[r²SCAN] BaHo2NiO5 [P4/mbm]: volume = 12.9 Å³/atom; vs experiment: BaHo2NiO5 (Immm): volume 13.66 Å³/atom (diffraction)
[r²SCAN] pyrite-type CuS2: energy of formation = -0.18 eV/atom
[r²SCAN] ZrTa3C4 [Cmmm, orthorhombic]: computed band gap = 0.00 eV
[HSE] Cd3TeO6 [P21/c, monoclinic]: computed least direct gap = 2.38 eV
[r2SCAN+D4] ScSBr [Pmmn, orthorhombic]: net moment = 0.00 μB/atom
[r²SCAN] LiLuO2 [I41/amd, tetragonal], (100) surface plane: surface energy = 1.04 J/m2
[r2SCAN+rVV10] HfSeS [I4/m, tetragonal], (130) surface plane (remark: perhaps lowered by a distortion): surface energy = 0.52 J/m2
[VASP (PBE)] silicon (111) surface strained by +0.5% with hydrogen on two-thirds of its sites and bromine on the rest: grafting energy = -0.245 eV per site, electron affinity = 4.57 eV
[the study of a defect (r2SCAN+rVV10, against HSE06's band edges)] YAgTe2 [P-421m, tetragonal], hydrogen interstitial (H_i): defect's formation energy in mid-gap, under the growth that favours it = 1.92 eV
[HSE (32% exact exchange) with Kumagai-Oba charge correction] Al27Ga21N48 doped with tin: (+/−) depth = 0.357 eV, correlation energy U = -0.230 eV, optical ionisation energy = 1.85 eV
[HSE06, with the vacuum from r2SCAN+rVV10] HgGa2SeS3 [P1, triclinic], (112) surface plane: ionisation energy by HSE06 = 6.99 eV, electron affinity by HSE06 at the most stable face = 4.48 eV
[r²SCAN] fcc Ac, treated as non-magnetic: volume = 46.2 Å³/atom
[our DFT code (PBEsol)] defective AlN (Δn_C = +1, Δn_Al = −1, Δn_N = −2, q = +1, config. 319776): energy from the start = -1.13 eV
[r²SCAN] Co2Ni3RuP3 [Amm2, orthorhombic] (remark: the magnetic order is undecided): largest atomic moment = 0.18 μB, magnetisation = 0.00 T, size of the spin polarisation at Fermi level = 0.0 %, lead of parallel spins over the best other order = -0.8 meV per magnetic atom
[GGA-PBE] PdCu5 [F-43m, cubic]: net moment = 0.00 μB/atom
[r2SCAN+rVV10] Cs2NaAlCl6 [Fm-3m, cubic]: net moment = 0.00 μB/atom
[r2SCAN, against HSE06's band edges] LaCuS2 [P21/c, monoclinic], hydrogen interstitial (H_i): defect's donor level, below the conduction-band bottom = 1.09 eV, interstitial hydrogen's acceptor level above the valence-band top = 1.11 eV, defect's deepest level, from the nearer band edge = 1.09 eV
[VASP (PBEsol)] GaP grown at 750 °C (anion share 0.2) with Be at a doping level of 10^17.25 cm⁻³: log10 of the holes per cm³ = 17.22, acceptor level = 0.0392 eV, supersaturation = -1.05 eV
[r²SCAN] BaGdPt2 [Pmn21, orthorhombic]: density = 10.94 g/cm³, energy above competing phases = 44 meV/atom, cohesive energy = 5.40 eV/atom, states at Fermi level = 0.52 per eV per atom
[DD-RSH-CAM, with the vacuum from r2SCAN+rVV10] BaTeO3 [P21/m, monoclinic], (001) surface plane: ionisation energy by DD-RSH-CAM at the most stable face = 6.29 eV, electron affinity by DD-RSH-CAM = 1.58 eV
[GGA-PBE] BaYPb [P4/nmm, tetragonal], (001) surface plane: surface energy = 0.24 J/m2
[VASP (PBE, half hole)] H2N–Si–O–Si(O)(O)–NH2 dimers at +0.5% strain: O 1s shift = -0.28 eV, Si 2p shift of the right atom = 3.71 eV
[HSE] Tl3AsS4 [R3m, rhombohedral]: computed band gap = 2.01 eV; vs experiment: Tl3AsS4 (Pnma): band gap 1.8 eV
[r²SCAN] Ac3Al3Si3O12N2 [C2]: energy of formation = -3.15 eV/atom